DFT results

r2SCAN+U gives triclinic Ni2Co3O8 in P-1 a log moment slope with log volume of 0.75 and a hydrostatic bulk modulus of 160 GPa.

r2SCAN predicts that tetragonal V5Cr4Ir in P4/mmm has an electrons per atom (filled shells, V 3d) of 3.9, a band centre from the Fermi level (filled shells, V 3d) of -1.85 eV, an electrons per atom (filled shells, Cr 3d) of 5.2, a band centre from the Fermi level (filled shells, Cr 3d) of -1.72 eV, an electrons per atom (filled shells, Ir 5d) of 7.9 and a band centre from the Fermi level (filled shells, Ir 5d) of -4.15 eV.

r2SCAN+U predicts that tetragonal Fe2RhO6 in P4_2/mnm has a formation energy of -1.19 eV per atom.

r2SCAN gives cubic Fe2NiGa in F-43m a volume of 11.7 Å³ per atom. Experimentally, Fe2NiGa (Fm-3m) has a volume of 12.07 Å³/atom (diffraction).

HSE06 gives monoclinic KGeVS3 in P2_1/m a theoretical least direct gap of 0.93 eV.

r2SCAN predicts that tetragonal Ba2Ag5Ge3 in P-4m2 has a permittivity at 633 nm (ε1) of -2.1 and a permittivity at 633 nm (ε2) of 23.

r2SCAN predicts that tetragonal Zr4IrGa in P4/mcc has a volume of 20.5 Å³ per atom.

r2SCAN gives LaMnPt2 in R-3m a mean Bader basin volume (La) of 21.2 Å³, a mean Bader basin volume (Mn) of 13.0 Å³ and a mean Bader basin volume (Pt) of 25.2 Å³.

r2SCAN+rVV10 gives Sr3SnN in Pm-3m a magnetisation of 0.033 T and a spin polarisation at Fermi level of -36 %.

r2SCAN predicts that Sc6RuGe2 in P-62m has an elastic constant (C11) of 149 GPa, an elastic constant (C12) of 58.5 GPa, an elastic constant (C13) of 65.3 GPa, an elastic constant (C33) of 128 GPa and an elastic constant (C44) of 63.4 GPa.

r2SCAN+rVV10 predicts that tetragonal La5BiS4 in I4/mmm has an electrons per atom (filled shells, La 5d) of 2.1, an electrons per atom (filled shells, La 4f) of 0.2, a band centre from the Fermi level (filled shells, La 4f) of -2.22 eV, an electrons per atom (filled shells, Bi 6s) of 1.4, a band centre from the Fermi level (filled shells, Bi 6s) of -10.96 eV and an electrons per atom (filled shells, Bi 6p) of 3.4.

r2SCAN+U gives tetragonal FeMoO4F in P4/nmm a nearest neighbours (Mo–O) of 1.76 Å and a nearest neighbours (Fe–F) of 1.97 Å.